We ran DFT-PBE on ordered Cd0.25Zn0.75O [I-42m] (remark: doubtful: it includes the strain energy of another functional's geometry) and found that its formation energy per atom is -1.29 eV atom⁻¹.
We ran DFT-PBEsol on the indium aluminum antimonide InAl2Sb3 [P3m1] (P = 1.5 GPa) and found that its a-axis lattice constant is 4.402 Å, its unit cell dimension c is 10.78 Å, its volumetric mass density is 4.901 g/cm3, its avg. NN distance r_NN is 2.666 Å, its minimum first-shell distance around In is 2.747 Å and its maximum first-shell bond length around indium is 2.788 Å.
When intermetallic PtNi2 [I4/mmm] is calculated with DFT-PBE, the magnetic moment is 0.54 Bohr magnetons per atom.
When InGa2AlO6 [Cm] (+1.6% biaxial strain in the (001) plane) is calculated with DFT-PBE, the volume is 11.8 Å³ per atom.
When HfNb2CN2 [P3m1] (applied [1-100]–[0001] shear of +4.5%) is calculated with DFT-PBE, the calculated band gap E_g is 0.00 eV.
We ran MACE-MPA-0 (machine-learned potential) on a free-standing 2D crystal of Bi5SbTe9 (+1% in-plane biaxial strain) and found that its energy difference ΔE with respect to the unstrained lattice is 1.370 meV atom⁻¹ and its mean normal membrane stress (tension positive) is 0.635 N/m.
When intermetallic TaRuCo2 [P4/mmm] is calculated with DFT (LDA), the volume is 12.2 Å³ per atom.
When K2CaH2I2 [P4/mmm] is calculated with SevenNet-0+D3(BJ) (machine-learned potential), the lowest optical phonon frequency at Γ (imaginary shown as negative) is 31.31 cm-1.
We ran SevenNet-l3i5+D3(BJ) (machine-learned potential) on ordered GaSe0.5S0.5 [P63mc] (-1% [1-100] uniaxial strain) and found that its energy difference ΔE with respect to the unstrained lattice is 0.525 meV atom⁻¹ and its axial stress under uniaxial loading (tensile positive) is -0.735 GPa.
When SnS (Pnma) is measured, the volume is 24.31 Å³/atom (diffraction). When β-SnS [Cmcm] is calculated with rev-vdW-DF2, the volume is 24.1 Å³ per atom.
When the zinc sulfide ZnS [P3m1] ((0001) biaxial strain, ε = -2.4%) is calculated with DFT-r2SCAN, the strain component in the direction normal to (0001) is 1.487 %.
We ran DFT-r2SCAN on the cesium niobium oxide Cs3NbO8 [I-42m] (lattice fixed to that of Rb3NbO8) and found that its avg. NN distance r_NN is 1.859 Å and its average distance from the Cs site to the atoms in its nearest-neighbour shell is 3.055 Å.
In the lab, AlN (F-43m) shows a highest zone-centre phonon of 646 cm⁻¹ (film, infrared spectroscopic ellipsometry). When the aluminum nitride AlN ((0001) biaxial strain, ε = -0.5%) is calculated with MEAM (force field) (remark: without LO-TO splitting), the highest optical phonon frequency at Γ is 813 cm-1.
Experiment gives Ge (P63/mmc) a = 3.986, c = 6.577 Å (nanostructure, synchrotron X-ray diffraction). Experiment gives unstrained Ge (diamond, Fd-3m) a density of 5.3 g/cm³ (300 K). We ran DFT-PBE on hexagonal-diamond Ge [P63/mmc] (-2% biaxial strain in the (0001) plane) and found that its a-axis lattice constant is 3.983 Å, its unit cell dimension c is 6.741 Å, its volumetric mass density is 5.209 g/cm3, its avg. NN distance r_NN is 2.459 Å, its minimum first-shell distance around Ge is 2.459 Å and its maximum first-shell bond length around germanium is 2.500 Å.
In experiments on Na3OCl (Pm-3m), the volume is 18.18 Å³/atom (diffraction). We ran DFT-PBE on Na3OCl [Pm-3m] and found that its volume is 18.7 Å³ per atom.
When ordered GaTe0.5Se0.25S0.25 [P3m1] is calculated with LAK, the calculated minimum direct energy gap is 1.052 eV.
Experiment gives unstrained Pr2O3 (P321) a volume of 15.40 Å³/atom (diffraction). When the praseodymium oxide Pr2O3 [P-3m1] (+1.5% [1-100] uniaxial strain) is calculated with SevenNet-0 (machine-learned potential), the volume is 16.2 Å³ per atom.
When intermetallic FeCoMn2 [F-43m] is calculated with DFT-PBE, the volumetric mass density is 8.172 g/cm3, the avg. NN distance r_NN is 2.457 Å, the a-axis lattice constant is 5.673 Å and the ⟨d_NN⟩ (Mn site, 8-fold coordination) is 2.457 Å.
When HfTa3C4 [Pm-3m] (at 2.5 GPa) is calculated with DFT-PBE, the lowest optical phonon frequency at Γ (imaginary shown as negative) is 149.4 cm-1.
We ran DFT-PBEsol on In3Cu5O4 [Cm] (at 3 GPa) (remark: doubtful) and found that its density of states N(E) averaged over approximately E_F ± 0.4 eV is 0.189 states/eV per atom.
In experiments on La3InO (Pm-3m), the band gap is 0 eV (perovskite, a metal, no gap). We ran DFT-PBEsol on antiperovskite La3InO and found that its calculated band gap E_g is 0.00 eV.
When BiRuO3 [R3c] (-1% biaxial strain in the (11-20) plane) is calculated with DFT-PBEsol, the unit cell dimension c is 12.29 Å, the volumetric mass density is 10.19 g/cm3, the avg. NN distance r_NN is 2.090 Å, the minimum first-shell distance around Bi is 2.345 Å, the maximum first-shell bond length around bismuth is 2.453 Å and the strain component in the direction normal to (11-20) is 1.104 %.
We ran DFT-PBEsol on intermetallic MnCoNi2 [Pmmm] (+0.5% [100] uniaxial strain) and found that its density of states N(E) averaged over approximately E_F ± 0.4 eV is 1.270 states/eV per atom, its largest local magnetic moment (spin contribution) is 2.755 Bohr magnetons, its energy difference ΔE with respect to the unstrained lattice is 0.223 meV atom⁻¹ and its axial stress under uniaxial loading (tensile positive) is 1.424 GPa.
We ran DFT-PBE on ordered In0.5Ga0.5As [P3m1] ((0001) biaxial strain, ε = -1%) (remark: without LO-TO splitting) and found that its highest optical phonon frequency at Γ is 236 cm-1.